Nb5Sb4 (I4/m): calculated and measured properties

### Lattice constant c
| source | value | notes |
|---|---|---|
| DFT (PBE) | 3.575 Å | calculated |
| expt. | 3.557 Å | Ti5Te4 type |

### Density
| source | value | notes |
|---|---|---|
| DFT (PBEsol) | 8.48 g/cm³ | calculated |
| DFT (PBE) | 8.15 g/cm³ | calculated |
| r2SCAN+rVV10 | 8.29 g/cm³ | calculated |
| DFT (r2SCAN) | 8.18 g/cm³ | calculated |
| vdW-DF3-opt2 | 8.32 g/cm³ | calculated |
| expt. | 8.17 g/cm³ | - |

### Volume
| source | value | notes |
|---|---|---|
| DFT (PBE) | 21.54 Å³/atom | calculated |
| r2SCAN+rVV10 | 21.18 Å³/atom | calculated |
| MACE-MPA-0 (machine-learned potential) | 21.3 Å³/atom | calculated |
| DFT (PBEsol) | 20.7 Å³/atom | calculated |
| vdW-DF3-opt2 | 21.11 Å³/atom | calculated |
| DFT (r2SCAN) | 21.46 Å³/atom | calculated |
| expt. | 21.02 Å³/atom | diffraction |

### Band gap
| source | value | notes |
|---|---|---|
| DFT (PBE) | 0.00 eV | calculated |
| r2SCAN+rVV10 | 0.00 eV | calculated |
| DFT (r2SCAN) | 0.00 eV | calculated |
| DFT (PBEsol) | 0.00 eV | calculated |
| vdW-DF3-opt2 | 0.00 eV | calculated |
| expt. | 0 eV | a metal, no gap |

### Superconducting temperature
| source | value | notes |
|---|---|---|
| r2SCAN, by McMillan's formula | 0.16 K | calculated |
| anisotropic Eliashberg theory in r2SCAN | 0.2 K | calculated |
| r2SCAN, by Allen and Dynes formula | 0.16 K | calculated |
| isotropic Eliashberg theory in r2SCAN | 0.1 K | calculated |
| PBEsol + SOC | 0 K | calculated |
| DFT (r2SCAN) | 0.13 K | calculated |
| expt. | 8.6 K | - |

### Lattice constant a
| source | value | notes |
|---|---|---|
| DFT (PBE) | 10.4 Å | calculated |
| expt. | 10.314 Å | Ti5Te4 type |